{"formula": "HgCaO2", "sg": "R-3m, #166", "xc": "r²SCAN", "r2SCAN-calculated ε_inf": 3.91}
{"formula": "W2BiNaO8", "sg": "I-4, #82", "xc": "r²SCAN", "crystallographic density D_x [g/cc]": 7.61, "energy above the lowest-energy combination of other phases [meV/atom]": -11, "atomisation energy per atom [eV atom⁻¹]": 5.66}
{"formula": "Al4Mn3Sc2", "sg": "I4/mmm, #139", "xc": "r²SCAN", "largest local moment [μB]": 3.43, "magnetic polarization J [T]": 0.00, "abs(P(E_F)) [%]": 0.0, "lowest energy among non-FM spin configurations, referenced to FM [meV per magnetic atom]": -44}
{"formula": "Cs5Mn6Sb4As2", "sg": "I4/mmm", "xc": "GGA-PBE", "crystallographic density D_x [g/cc]": 4.28, "energy above the lowest-energy combination of other phases [meV/atom]": 107, "atomisation energy per atom [eV atom⁻¹]": 2.79, "density of states at the Fermi level [per eV per atom]": 0.46}
{"formula": "RbFeTe2", "sg": "I4/mcm", "xc": "GGA-PBE", "largest local moment [μB]": 3.16, "magnetic polarization J [T]": 0.00, "lowest energy among non-FM spin configurations, referenced to FM [meV per magnetic atom]": -282.1}
{"formula": "α-Zr2N2S", "xc": "HSE", "cell volume per atom [Å³ per atom]": 14, "observed": "volume 14.43 Å³/atom (diffraction)"}
{"formula": "wurtz-stannite HgCu2SiSe4", "xc": "r²SCAN", "heat of formation [eV atom⁻¹]": -0.4}
{"formula": "Ca2CrF6", "sg": "Pmma", "xc": "r²SCAN+U", "calculated direct gap E_g^dir [eV]": 3.08}
{"formula": "TcUTl2O6", "sg": "Fm-3m, #225", "xc": "r²SCAN", "cell volume per atom [Å³ per atom]": 14}
{"formula": "Cu4CaSrS4", "sg": "P-3m1, #164", "xc": "r²SCAN+rVV10", "remark": "without LO-TO splitting", "highest optical phonon frequency at Γ [cm⁻¹]": 342}
{"formula": "GdIr2Pt3", "sg": "P6/mmm", "xc": "r²SCAN", "largest local moment [μB]": 7.02, "magnetic polarization J [T]": 0.76, "abs(P(E_F)) [%]": 16, "lowest energy among non-FM spin configurations, referenced to FM [meV per magnetic atom]": 1}
{"formula": "SnLi", "sg": "P2/m, #10", "xc": "r²SCAN", "heat of formation [eV atom⁻¹]": -0.3, "observed": "SnLi (ζ): formation enthalpy -70.2 kJ/mol"}